Calculated properties

LiIn2GaF6 (space group Fm-3m), (331) surface by r2SCAN (remark: perhaps lowered by a distortion) -> surface energy γ 0.18 J/m²
Pb3Ga4Al6HfO20 (space group C2/m) by HSE06 -> theoretical VBM–CBM gap 4.37 eV
YAlS3 (space group Pnma) by Meep, on r2SCAN+rVV10 with the gap of HSE06 -> efficiency of one zone of a flat lens at a wavelength of 532 nm 72 %
Na3P (space group P213) by r2SCAN -> cell volume per atom 21.0 Å³/atom [measured: Na3P (P63/mmc): volume 23.32 Å³/atom (165 K, diffraction)]
chromium orthoniobate (space group Cmm2) by a learned potential, harmonic, on a structure that the potential relaxed and DFT didn't -> lowest Γ-point optical phonon frequency from a machine-learned potential (negative if imaginary) 139 cm^-1, ML-potential frequency of the top Gamma-point phonon excluding the LO shift 836 cm^-1, minimum phonon frequency over cell-doubling q-points with a machine-learned interatomic potential (negative values denote imaginary frequencies) -48 cm^-1, imaginary soft-mode frequency from an ML potential (most negative value, 0 if none) -48 cm^-1, phonon ω_max (MLIP) 840 cm^-1
Cs2Cu2Mo3O12 (space group P212121) by r2SCAN+U -> formation energy -1.80 eV/atom
Lu5BiPtSn5O21 (space group P-3m1) by r2SCAN -> cell volume per atom 12.5 Å³/atom
CuHgSeI (space group Pmma) by an independent-particle absorption spectrum (r2SCAN, shifted to HSE06's gap) -> theoretical offset of the absorption edge above Eg 0.12 eV, double refraction for 589 nm light 0.582, n at 589 nm 3.09